A substitutional Au impurity at the Cu site in infinite-layer SrCuO2 [P4/mmm] (substitution level 1/8) was studied in PBEsol+U, where its density of states within about 0.4 eV of the Fermi level equals 0.185 states/eV per atom.

monoclinic HfO2 [P21/c] was studied in GGA-PBEsol, where its volume equals 11.4 Å³ per atom. Experiment gives it a volume of 11.53 Å³/atom (diffraction).

RbAgF2 [R-3m] was studied in r²SCAN (remark: doubtful: it includes the strain energy of another functional's geometry), where its formation energy equals -1.94 eV per atom.

A (100)-oriented surface of Ba2CrO3F [P4/nmm] (9.8 Å thick) was studied in PBEsol+DMFT, where its largest lasting moment of a d shell in the paramagnet equals 2.913 μB and its largest instantaneous moment of a d shell equals 3.044 μB.

A (11-20)-oriented surface of Ru2Co [P-6m2] (4.0 Å thick) was studied in r²SCAN, where its work function equals 4.29 eV.

Within r²SCAN, a neutral Al vacancy in In2Al2NP3 [Pmm2] (32-atom cell, from the pure elements) (remark: doubtful) is found to have a formation energy of 5.68 eV.

A two-dimensional structure of NbSe2IBr [P-1] (2 monolayers) was studied in r²SCAN+D3(BJ), where its electron affinity equals 4.12 eV.

PtNiAgAl3 [P3m1] was studied in HSE, where its density of states within about 0.4 eV of the Fermi level equals 0.267 states/eV per atom.

Within GGA-PBEsol, Na substituting for Ca in Ca2PtZn3Ga4 [P-4m2] (1 in 8) is found to have a density of states within about 0.4 eV of the Fermi level of 0.392 states/eV per atom.

Within r²SCAN, a substitutional Sn impurity at the Sb site (site 4 of 5) in Ga3Al3PSb5 [Pmm2] (substitution level 1/10) is found to have a calculated widest gap near the Fermi level of 0.349 eV and a calculated gap between filled and empty levels of 0.000 eV.

Within GGA-PBEsol, a substitutional Te impurity at the S site in AgHgSBr [Pmma] (substitution level 1/8) is found to have a substitution energy of 0.28 eV.

A neutral interstitial H atom in V13Cr3 [Amm2] (in the chromium-rich limit, using a cell of 32 atoms) was studied in r²SCAN+rVV10, where its formation energy equals -0.49 eV.

Pt5Zn2Al [Pbam] was studied in PET-OMat-S (machine-learned potential), where its shear modulus (Hill average) equals 59.71 GPa, its Young's modulus (Hill average) equals 162.0 GPa, its Poisson's ratio (Hill average) equals 0.357, its longitudinal speed of sound in a polycrystal equals 4.121 km/s, its transverse speed of sound in a polycrystal equals 1.944 km/s and its elastic Debye temperature equals 264.8 K.

A substitutional Mn impurity at the Zn site in cubic ZnS (substitution level 1/16) was studied in GGA-PBEsol, where its net spin moment of the cell equals 5 μB and its largest spin moment on one atom equals 4.088 μB.

Within HSE, Ag7AuGa2Sb [Cm] is found to have a volume of 18.1 Å³ per atom.

Within GGA-PBEsol, a (100)-oriented surface of VMo5 [Cmmm] (6.6 Å thick) (remark: doubtful) is found to have a density of states within about 0.2 eV of the Fermi level of 1.077 states/eV per atom.

The (111) surface of Mg2C [Fm-3m] (18.8 Å film) was studied in BEEF-vdW, where its ionization energy equals 3.20 eV.

La4CoNi3O10 [P-1] was studied in r²SCAN (remark: doubtful: the cells may be in different spin or electronic states, so their differences needn't come from the stated change), where its energy of mixing from La2Ni2O5 and La2Co2O5 in the C2/c structure equals 1.052 meV/atom.

Within GGA-PBEsol, Zn2Al7 [P-31m] is found to have a volume of 15.8 Å³ per atom.

Within GGA-PBEsol, TiPd2Au4 [C2/m] is found to have a bulk modulus of 186 GPa.

A (010)-oriented surface of Au3CuGa2 [Pmmn] (10.7 Å thick) was studied in GGA-PBEsol, where its density of states within about 0.2 eV of the Fermi level equals 0.331 states/eV per atom.

A neutral Sb-on-In antisite defect (site 1 of 5) in In5Al2P4Sb3 [Cm] (supercell size: 42 atoms) was studied in M11 (remark: doubtful), where its calculated widest gap near the Fermi level equals 3.966 eV and its calculated gap between filled and empty levels equals 3.966 eV.

Within GGA-PBEsol, a (0001)-oriented surface of VCo3 [P63/mmc] (18.0 Å thick) (remark: doubtful) is found to have a mean distance to the nearest neighbour of 2.407 Å, a distance between the film's outermost nuclei of 15.93 Å and a shortest distance between two atoms of 2.347 Å.

Within HSE, a (010)-oriented surface of Ga6P5Sb [Cm] (17.6 Å thick) is found to have a calculated smallest direct gap of 1.351 eV.

A two-dimensional structure of LuSbI6 [C2] (3 monolayers) was studied in r²SCAN+D4, where its electron affinity equals 3.56 eV.

A (001)-oriented surface of Lu2ZrO5 [Cmcm] (10.7 Å thick) was studied in HISS+SOC, where its electron affinity equals 0.98 eV.

Within r²SCAN, the (11-20) surface of RuTlTeO6 [P312] (10.5 Å film) (remark: doubtful: it includes the strain energy of another functional's geometry) is found to have a surface energy of 0.67 J/m².

A (001)-oriented surface of Au5Cu2 [C2/c] (3.6 Å thick) was studied in r²SCAN, where its calculated band gap equals 0.00 eV.

BaSrZn2Sn2 [P-3m1] was studied in r²SCAN+SOC, where its density of states within about 0.4 eV of the Fermi level equals 0.250 states/eV per atom.

Co substituting for Mn in Mn2Pd4SnSb [R-3m] (1 in 8) was studied in GGA-PBEsol, where its substitution energy equals 0.80 eV.

Within r²SCANh, CsKOs2F12 [R-3m] is found to have a magnetic moment of 0.38 μB per atom.

Within HSE06+D3(BJ), a two-dimensional structure of Bi2Sb2S3Se3 [Pmc21] (2 monolayers) (remark: doubtful) is found to have an electron affinity of 4.28 eV.